Calculated properties

BaTiO3 (space group Pm), neutral Ti-on-Ba antisite, 30-atom cell; PBE (remark: doubtful: the moment doesn't fit the electron count, so bands are partly filled on this k-mesh); total spin moment per cell: 1.333 μB; highest spin magnetic moment among all atomic sites: 0.773 μB
monoclinic GaAl5P2As4 (space group Cm), neutral missing aluminum atom (VAl) (site 2 of 3), 36-atom cell; PBE (remark: doubtful: the moment doesn't fit the electron count, so bands are partly filled on this k-mesh); total spin moment per cell: 1.11 μB; highest spin magnetic moment among all atomic sites: 0.102 μB
Li4Mg2SiSn (space group Cmm2), neutral Si vacancy, 32-atom cell; PBE (remark: doubtful: the moment doesn't fit the electron count, so bands are partly filled on this k-mesh); total spin moment per cell: 0.739 μB; highest spin magnetic moment among all atomic sites: 0.014 μB
monoclinic Ga5P3As2 (space group Cm); rSCAN; calculated widest DOS gap near the Fermi level EF: 1.490 eV; calculated occupied-unoccupied gap: 1.490 eV; vs experiment: GaAs0.4P0.6 (alloy, F-43m): band gap 2.1 eV (300 K)
orthorhombic magnesium zinc oxide MgZnO2 (space group Pmn21), (100) face, 8.2 Å film; PBE; calculated direct band gap: 2.195 eV; vs experiment: MgZnO2 (alloy, P63mc): band gap 4.5 eV (film)
monoclinic In2TeSe (space group C2/m); rev-vdW-DF2; harmonic mean of the directional hole effective masses: 0.225 m_0
Ga2AlAsSb2 (space group Imm2), (100) surface, 8.6 Å film; HSE06@PBE; calculated VBM–CBM gap: 1.04 eV
SrInAl2Sb (space group P3m1), (11-20) surface, 9.0 Å film; PBE (remark: doubtful: it includes the strain energy of another functional's geometry); surface energy: 0.43 J/m²
monoclinic titanium vanadium oxide TiVO4 (space group Pc); r2SCAN; magnetic moment: 0.17 μB/atom
Hg3O2Cl2 (space group P21/c), (001) surface, 6.4 Å film; PBE+D4 (remark: doubtful: the cells may differ in a second way, such as a distortion that only some of them made, so their differences needn't come from the stated change); electron affinity: 4.36 eV
tetragonal Ti2CN (space group P4/mmm), (110) face, 8.6 Å film; SevenNet-0 (machine-learned potential); surface energy: 1.60 J/m²
tetragonal HfZrSi2O8 (space group I-4m2), neutral missing silicon atom (VSi) (site 2 of 2), 36-atom cell, from the pure elements; MACE-MPA-0 (machine-learned potential); E_form: 14.38 eV
cubic aluminum (Al) (space group Fm-3m); PBE+D3(BJ); density of states within about 0.4 eV of the Fermi energy: 0.424 states/eV per atom
cubic magnesium cadmium indium oxide MgCdIn4O8 (space group F-43m); SevenNet-l3i5 (machine-learned potential); heat of formation: -1.66 eV per atom
SnGe (space group P4/nmm), B substituting for Ge, 1 in 16; r2SCAN (remark: doubtful: it includes the strain energy of another functional's geometry); substitution energy E_sub: 1.22 eV
orthorhombic Sb2Se3 (space group Pnma), sheet, 2 layers; HSE06@PBE; calculated direct band gap: 1.378 eV; vs experiment: bulk Sb2Se3 (orthorhombic, Pnma): smallest direct gap 1.17 eV (298 K)